Simulation summary

alpha-Sb2Te3 / rev-vdW-DF2 / volume: 32.7 Å³/atom; vs expt.: volume 31.24 Å³/atom (diffraction)
rock-salt SnTe (Fm-3m), biaxially strained by +0.75% in the (0001) plane / PET-OMat-S (machine-learned potential) / volume: 33.0 Å³/atom; vs expt.: unstrained SnTe (Fm-3m): volume 31.11 Å³/atom (diffraction)
YSc3AlN5 (Cm), biaxially strained by -1% in the (010) plane / PBEsol / volume: 11.2 Å³/atom
Ti3GeO8 (Cmmm) / rigid-ion Morse (force field) / volume: 10.2 Å³/atom
Al2In2BiAs2Sb (Pmm2), under uniaxial strain of -1% in the [010] direction / PET-OMat-S (machine-learned potential) / volume: 30.3 Å³/atom
AlN (F-43m) / LAK / volume: 10.5 Å³/atom; vs expt.: AlN (P63mc): volume 10.43 Å³/atom (diffraction)
AlAg3 (Pm-3m) / MACE-MPA-0 (machine-learned potential) / volume: 17.2 Å³/atom
B6P (R-3m) / PBE / volume: 8.8 Å³/atom